Calculated properties

Task: estimate the PBEsol+DMFT at 600 K, paramagnetic result for Sr4MnO5 [Pmmm] (double counting: following, kelvin: 600).
Answer: band gap of the paramagnetic state from DMFT 0.0 eV, largest screened local moment along one axis from paramagnetic DMFT 4.1 Bohr magnetons and maximum instantaneous local moment along a single axis (DMFT) 4.18 Bohr magnetons

Task: estimate the r2SCAN+rVV10 result for GaS [R-3m].
Answer: calculated bandgap energy 1.9 eV
As measured, GaS (3-layer polytype, R-3m) has a band gap of 2.55 eV (film, room-temperature photoluminescence).

Task: estimate the r2SCAN+D3 result for CuH$_{4}$MgO$_{4}$ [Pm].
Answer: magnetic moment 0.0 μB per atom

Q: What does r2SCANh give for MgSnN2 [R-3m]?
A: The calculated smallest direct band-gap energy E$_{g}$,dir is 3.49 eV, the crystal density is 6.40 g/cm3 and the decomposition energy ΔE$_{d}$ (compound minus competing phases) is 65 meV per atom.
As measured, MgSnN2 (alloy, Fm-3m) has a band gap of 2.3 eV.

Task: estimate the r²SCAN result for Ba2NiIrO6 [Fm-3m].
Answer: crystal density 7.96 g/cm3, decomposition energy ΔE$_{d}$ (compound minus competing phases) 13 meV per atom and E$_{coh}$ 5.21 eV per atom

Q: What does r2SCAN+U give for Li6Mn5O12 [C2/m]?
A: The V/N is 10 Å^3/atom.

Task: estimate the HSE06 result for GaLiN$_{4}$Si$_{2}$ [Cc].
Answer: calculated smallest direct band-gap energy E$_{g}$,dir 4.90 eV, crystal density 4.01 g/cm3 and decomposition energy ΔE$_{d}$ (compound minus competing phases) 92 meV per atom

Q: What does HSE06 give for NaMoSi2O6 [P-1]?
A: The HSE06 band gap is 3.77 eV.

Q: What does PBEsol give for Cu$_{3}$Nb$_{2}$Zr$_{2}$ [P6/mmm]?
A: The magnetic moment is 0.0 μB per atom.

Task: estimate the r2SCAN+U result for KCoSnO4 [P2/m].
Answer: V/N 14 Å^3/atom

Task: estimate the r2SCAN+rVV10 result for AcPRh [P6$_{3}$/mmc].
Answer: heat of formation -1.3 eV per atom

Q: What does r2SCAN+U give for F$_{3}$Fe$_{5}$O$_{5}$ [P1]?
A: The maximum atomic magnetic moment μ$_{max}$ is 3.91 Bohr magnetons, the saturation magnetization is 0.98 T and the energetic preference for ferromagnetism over the lowest-lying alternative ordering is -118 meV per magnetic atom.

Q: What does r²SCAN give for RuSn$_{2}$Zr$_{6}$ [P$\bar{3}$m1]?
A: The calculated bandgap energy is 0.0 eV.

Task: estimate the r²SCAN result for La4O4TeSe2 [Amm2].
Answer: magnetic moment 0.0 μB per atom

Q: What does PBE give for Co2MnO5 [C2/c]?
A: The magnetic moment is 0.0 μB per atom.

Task: estimate the r²SCAN result for CoMnSe$_{2}$ [Cm].
Answer: heat of formation -0.6 eV per atom

Task: estimate the r²SCAN result for EuLaNi$_{4}$P$_{4}$ [P4/mmm].
Answer: calculated bandgap energy 0.0 eV

Q: What does r2SCAN+rVV10 give for Rb$_{2}$Te [R$\bar{3}$]?
A: The V/N is 60 Å^3/atom.

Task: estimate the r²SCAN result for GeMoO$_{4}$ [I4$_{1}$/a].
Answer: crystal density 5.13 g/cm3, decomposition energy ΔE$_{d}$ (compound minus competing phases) 296 meV per atom and E$_{coh}$ 5.15 eV per atom

Task: estimate the r²SCAN result for CdCuNa [Imma].
Answer: calculated bandgap energy 0.0 eV

Q: What does r2SCAN+rVV10 give for LaSbSe [P4/nmm]?
A: The heat of formation is -1.8 eV per atom.

Q: What does r²SCAN give for Cu$_{2}$Te$_{2}$Zr$_{7}$ [Imm2]?
A: The magnetic moment is 0.0 μB per atom.

Task: estimate the r²SCAN result for NaCd2 [I4/mmm].
Answer: heat of formation -0.1 eV per atom
When NaCd2 (γ) is measured, the formation enthalpy is -35 kJ/mol.

Task: estimate the r2SCAN+rVV10 result for CsCu$_{2}$I$_{3}$ [Cmcm].
Answer: crystal density 5.19 g/cm3, decomposition energy ΔE$_{d}$ (compound minus competing phases) 10 meV per atom and E$_{coh}$ 2.96 eV per atom
In the lab, it shows a density of 5.01 g/cm³ (single crystal).